| formula | symmetry | case | measured | functional | volume per atom [Å3/atom] |
|---|---|---|---|---|---|
| SnSiGe2 | Pm | +0.75% biaxial strain in the (100) plane | - | GFN1-xTB (tight binding) | 25.6 |
| zinc-blende GaAs | F-43m | +1% biaxial strain in the (110) plane | unstrained GaAs (F-43m): volume = 22.59 Å³/atom (diffraction) | PBE+D4 | 23.3 |
| Ba2TaSnO6 | P4/mmm | - | - | LDA | 14.4 |
| Zr3Sn3N8 | P-6 | 10 GPa | - | PET-OMat-S (machine-learned potential) | 15.6 |